First-principles data

Task: estimate the BLYP result for CoGa₄IrSc₂ (No. 38) (remark: doubtful: it includes the strain energy of another functional's geometry).
Answer: ΔH_f -0.53 eV atom⁻¹

Task: estimate the DFT (PBEsol) result for C₂Hf₃Mo₂N₃ (No. 160) (at 7.5 GPa).
Answer: density of electronic states g(E) within roughly 0.2 eV on either side of the Fermi level 0.452 states/eV per atom

Q: What does PET-MAD-S 1.6 (machine-learned potential) give for Ba₄Cl₁₀Sn (No. 87)?
A: The C44 is 8.85 GPa, the Poisson's ratio (Hill) is 0.343, the longitudinal sound velocity v_l (polycrystalline) is 3.762 km s⁻¹, the S-wave velocity of the polycrystalline material is 1.839 km s⁻¹ and the θ_D from the mean sound velocity is 194.3 K.

Experimentally, SnO2 (P42/mnm) has a volume of 11.92 Å³/atom (diffraction).
Task: estimate the HSE06 hybrid DFT result for tin(IV) oxide (No. 12).
Answer: V/N 12.7 Å³ per atom

Task: estimate the r2SCAN+D3(BJ) result for S (Pnnm).
Answer: electron effective mass m* 0.89 m_e

Task: estimate the vdW-DF-C09 result for BiGa₂O₈Ta (No. 65) (at 6 GPa).
Answer: calculated bandgap 0.00 eV

Q: What does r2SCAN+D3(BJ) give for Bi₂Se₆Sr₃ (No. 166) (+2.4% uniaxial strain along [1-100], other dimensions held)?
A: The hole conductivity effective mass (directional harmonic mean) is 0.797 m_e, the E_strain is 4.082 meV/atom and the axial stress under uniaxial loading (tensile positive) is 1.884 GPa.

Task: estimate the PET-MAD-S 1.6 (machine-learned potential) result for In2Ga2Sb3As (Pm).
Answer: ΔH_f -0.26 eV atom⁻¹